Calculated properties

Li3MgSn4 [Im-3m]
functional: r²SCAN
formation energy: -0.24 eV per atom

BaTl5 [No. 191]
functional: PBEsol
formation energy: -0.16 eV per atom

karrooite (magnesium dititanate) [No. 63]
functional: r²SCAN
formation energy: -3.27 eV per atom
expt.: formation enthalpy = -2509 kJ/mol (298 K, NIST-JANAF thermochemical tables)

Li3NbPd2 [P4/mmm]
functional: r²SCAN
formation energy: -0.25 eV per atom